Formula  Symmetry  Case  Method  Remark  Result  experiment
monoclinic ScAlO3  Cm, No. 8  [100] axis strained uniaxially by -2.4%  r²SCAN  -  a-axis lattice constant 11.45 Å; length of lattice vector b 3.037 Å; cell parameter along the c axis 6.363 Å; crystallographic density Dx 3.747 g/cm³; average nearest-neighbor distance 1.887 Å; smallest first-neighbour distance of aluminum 1.781 Å  unstrained ScAlO3 (perovskite, Pnma): density = 4.28 g/cm³
monoclinic WO3  P21/c, No. 14  [001] axis strained uniaxially by -0.8%  revTPSS  doubtful: the cells may differ in a second way, such as a distortion that only some of them made, so their differences needn't come from the stated change  direction-averaged hole mass mh (harmonic mean) 1.672 m_0  -
rhombohedral ordered Hf0.5Ti0.5O2  R-3m, No. 166  -  PBEsol  -  ΔEf -3.24 eV atom⁻¹  HfTiO4 (orthorhombic alpha-PbO2 type, disordered, Pbcn): formation enthalpy = -2034 kJ/mol (powder, 298 K, oxide-melt solution calorimetry with tabulated oxide enthalpies)
InBN2  Cmm2  -  rev-vdW-DF2  -  crystallographic density Dx 4.524 g/cm³; average nearest-neighbor distance 1.599 Å; a-axis lattice constant 2.883 Å; length of lattice vector b 7.104 Å; cell parameter along the c axis 5.507 Å; In-site bond length averaged over the 3 nearest neighbours 2.019 Å  -
orthorhombic CsCuO2  Cmcm, No. 63  -1.5% biaxial strain parallel to (001)  PBEsol  doubtful  average electron effective mass 5.12 m_0  -
YScGaN3  P3m1  -  r²SCAN  -  direction-averaged hole mass mh (harmonic mean) 0.677 m_0  -
V2RuFe  P4/mmm  +0.8% biaxial strain in the (100) plane  PBEsol  -  net magnetic moment μ 0.31 μB per atom  -
monoclinic TaCl5  P21/c, No. 14  -  PBE+D3(BJ)  doubtful  average volume per atom 29.6 Å^3/atom  TaCl5 (C2/m): volume = 26.38 Å³/atom (193 K, diffraction)
orthorhombic Pt10In2CS  Pmmm, No. 47  -  PBE  -  crystallographic density Dx 16.74 g/cm³; average nearest-neighbor distance 2.497 Å; a-axis lattice constant 4.139 Å; length of lattice vector b 7.056 Å; cell parameter along the c axis 7.558 Å; S-site bond length averaged over the 8 nearest neighbours 2.480 Å  -
trigonal ZrSSe  P3m1, No. 156  -  PBE+D3(BJ)  -  ΔEf -1.50 eV atom⁻¹  -
orthorhombic HfSn3O8  C222, No. 21  -2.25% biaxial (001) strain at constant perpendicular cell length  rev-vdW-DF2  -  calculated min. direct gap 2.848 eV  -
ScAlN2  P3m1  -  PBE  -  crystallographic density Dx 3.310 g/cm³; average nearest-neighbor distance 1.969 Å; a-axis lattice constant 3.316 Å; cell parameter along the c axis 15.80 Å; Sc-site bond length averaged over the 4 nearest neighbours 2.066 Å  -
Ag6SiSb  Pmm2  -  PBEsol  -  ΔEf 0.08 eV atom⁻¹  -
MgZnNI  R3m  at 12 GPa  PBE  -  a-axis lattice constant 3.400 Å; cell parameter along the c axis 18.31 Å; crystallographic density Dx 6.266 g/cm³; average nearest-neighbor distance 2.338 Å; smallest first-neighbour distance of zinc 2.141 Å; distance from Zn to its farthest first-shell neighbor 2.141 Å  -
cubic Al4PN3  P-43m, No. 215  -  PBE+D3  -  calculated band gap Eg 0.00 eV  -
trigonal ordered Si1.5Ge0.5C  P3m1, No. 156  -  GFN1-xTB (tight binding)  doubtful: the average over energy may be far from the value at the Fermi level itself, and can even change the other way  near-Fermi-level density of states (DOS, window half-width ≈ 0.4 eV) 0.289 states/eV per atom  -
hexagonal Zr2PbO3  P-6m2, No. 187  under 3 GPa  PBEsol  -  a-axis lattice constant 3.108 Å; cell parameter along the c axis 9.914 Å; crystallographic density Dx 8.763 g/cm³; average nearest-neighbor distance 2.306 Å; smallest first-neighbour distance of lead 2.913 Å; distance from Pb to its farthest first-shell neighbor 3.108 Å  -
GaN  -  -1.5% [0001] uniaxial strain, lateral dimensions fixed  PBEsol  -  average nearest-neighbor distance 1.937 Å; smallest first-neighbour distance of gallium 1.937 Å; distance from Ga to its farthest first-shell neighbor 1.938 Å  -
hexagonal TiAs  P63/mmc, No. 194  +2% biaxial (0001) strain at constant perpendicular cell length  PBE  -  calculated band gap Eg 0.00 eV  -
orthorhombic ordered Hf0.25Ti0.75O2  C222, No. 21  -  PBE  -  calculated min. direct gap 2.287 eV  -
trigonal MoVS2Te2  P3m1, No. 156  [1-100] axis strained uniaxially by +0.75%  PBE+D3(BJ)  -  a-axis lattice constant 3.346 Å; cell parameter along the c axis 12.74 Å; crystallographic density Dx 6.294 g/cm³; average nearest-neighbor distance 2.485 Å; smallest first-neighbour distance of sulfur 2.332 Å; distance from S to its farthest first-shell neighbor 2.425 Å  -
trigonal PbSi11  P3m1, No. 156  -  LDA  doubtful  near-Fermi-level density of states (DOS, window half-width ≈ 0.4 eV) 0.115 states/eV per atom  -
orthorhombic Ag3Sn  -  -1.5% biaxial strain parallel to (001)  PBE+D3  -  near-Fermi-level density of states (DOS, window half-width ≈ 0.2 eV) 0.298 states/eV per atom  -
trigonal MgCd2ZnO4  P3m1, No. 156  -  PBEsol  -  average volume per atom 14.0 Å^3/atom  -
Ru3Zr2N5  R-3m  -  PBEsol  -  near-Fermi-level density of states (DOS, window half-width ≈ 0.2 eV) 0.381 states/eV per atom  -
tetragonal Pb2HfTiO6  P4/mmm, No. 123  -  PBEsol  doubtful: it includes the strain energy of another functional's geometry  ΔEf -2.50 eV atom⁻¹  -
tetragonal Nb2Cu  P4/mmm, No. 123  at the lattice parameters of Ga2Cu  PBEsol  -  θD from the mean sound velocity 288.7 K  -
tetragonal Pb2Pd  I4/mmm, No. 139  -  PBEsol  -  near-Fermi-level density of states (DOS, window half-width ≈ 0.2 eV) 0.596 states/eV per atom; ⟨vF⟩ 7.528 10⁵ m/s  -
hexagonal CdHf5  P-62m, No. 189  -  PBE  -  ΔEf 0.05 eV atom⁻¹  -
hexagonal TaMo3S8  P-6m2, No. 187  -  rev-vdW-DF2  -  near-Fermi-level density of states (DOS, window half-width ≈ 0.4 eV) 0.187 states/eV per atom  -
orthorhombic In3NSb2  Immm, No. 71  -  PBE+D3(BJ)  -  a-axis lattice constant 3.260 Å; length of lattice vector b 5.388 Å; cell parameter along the c axis 15.40 Å; crystallographic density Dx 7.391 g/cm³; average nearest-neighbor distance 2.579 Å; smallest first-neighbour distance of indium 2.292 Å  -
trigonal ScCuS2  P3m1, No. 156  -  PET-OMAD-S (machine-learned potential)  -  average volume per atom 17.5 Å^3/atom  volume = 18.40 Å³/atom (diffraction)